Calculated properties

Calculations on RbLiMgF₄ (space group P4/mmm, #123) (P = 2 GPa) with GGA-PBEsol yield a computed band gap of 5.67 eV.
With HSE06@PBE, we obtain for W₂SSe₃ (space group P3m1, #156) a computed band gap of 1.23 eV.
With SCAN, we obtain for Co₂AgCu (space group P2/m, #10) (biaxially strained by +2.25% in the (001) plane) a computed band gap of 0.00 eV.
Calculations on SrS (space group Fm-3m) (on the lattice of SrSe) with GGA-PBE yield a computed band gap of 2.70 eV. When unstrained SrS (Fm-3m) is measured, the band gap is 4.32 eV (an indirect gap, at an unstated temperature).
With PBE+D3(BJ), we obtain for a two-dimensional structure of GeSnS₂Se₂ (in-plane strain: -1.2%, biaxial) a computed band gap of 0.20 eV.
Calculations on ZrHf₃O₈ (space group C222, #21) with HSE06 yield a computed band gap of 5.87 eV.
With PBE+D3(BJ), we obtain for MgZnGe₂O₆ (space group R3, #146) (under uniaxial strain of -1.6% in the [11-20] direction) a computed band gap of 2.70 eV.
With r²SCAN, we obtain for In₂GaAlAs₄ (space group P-4m2, #115) a computed band gap of 0.72 eV.
Calculations on Ti₃N₂O₃ (space group Cm, #8) (biaxially strained by +0.5% in the (010) plane) with GGA-PBE yield a computed band gap of 1.59 eV.
Calculations on TaNb₂P₃ (space group Immm, #71) with GGA-PBEsol yield a computed band gap of 0.00 eV.
Calculations on 8H-SiC (space group P63mc) (-3% uniaxial strain along [0001]) with HSE06+D4 yield a computed band gap of 2.45 eV. In the lab, unstrained SiC (8H, P63mc) shows a band gap of 2.86 eV (indirect, exciton gap).
With GW (G0W0@PBE), we obtain for lead metastannate (PbSnO₃) (space group P4mm, #99) a computed band gap of 2.58 eV. Measurements on PbSnO3 (Fd-3m) find a band gap of 2.8 eV (powder, UV-vis diffuse reflectance).
Calculations on Ba2ZrTiO6 (space group Pmm2) (+1% biaxial strain in the (010) plane) with HSE06 yield a computed band gap of 3.85 eV. When unstrained Ba2ZrTiO6 (alloy, Pm-3m) is measured, the band gap is 3.3 eV (diffuse reflectance).
With HSEsol, we obtain for LaBiAl₂O₆ (space group P4₂/mcm, #132) (P = 8 GPa) (remark: doubtful: the step to a band edge, which was taken from another method's bands, may not hold here) a computed band gap of 4.28 eV.
Calculations on In₂SeS (space group P-6m2, #187) with HSE06@PBE yield a computed band gap of 1.16 eV.
With LDA, we obtain for Co2FeTl (space group Fm-3m) a computed band gap of 0.00 eV.
Calculations on B3 zinc(II) oxide (biaxially strained by -1% in the (111) plane) with GW (G0W0@PBE) yield a computed band gap of 1.70 eV. In the lab, unstrained ZnO (zinc blende, F-43m) shows a band gap of 3.27 eV.
With PBE+D3(BJ), we obtain for KAgH₂S₂ (space group P-4m2, #115) (P = 8 GPa) a computed band gap of 0.39 eV.
With HSE06+D3(BJ), we obtain for GaAl₃S₆ (space group R3, #146) (biaxially strained by -0.8% in the (0001) plane) a computed band gap of 2.76 eV.
Calculations on tausonite (strontium titanium oxide) (under uniaxial strain of -2% in the [110] direction) with GW (G0W0@PBE) yield a computed band gap of 3.28 eV. In experiments on unstrained SrTiO3 (cubic perovskite, Pm-3m), the band gap is 3.25 eV.
With HSE06@PBE, we obtain for cadmium(II) fluoride (CdF₂) (space group P6₂22, #180) a computed band gap of 5.77 eV. Experiment gives CdF2 (Fm-3m) a band gap of 8.0 eV (approximate).
With GW (G0W0@PBEsol), we obtain for Al₄PAs₃ (space group Pm, #6) a computed band gap of 2.29 eV.
Calculations on Al3As2Sb (space group P3m1) with HSE06 yield a computed band gap of 1.45 eV.
Calculations on K2ClBr (space group R-3m) (+0.8% biaxial strain in the (0001) plane) with GGA-PBE yield a computed band gap of 4.47 eV.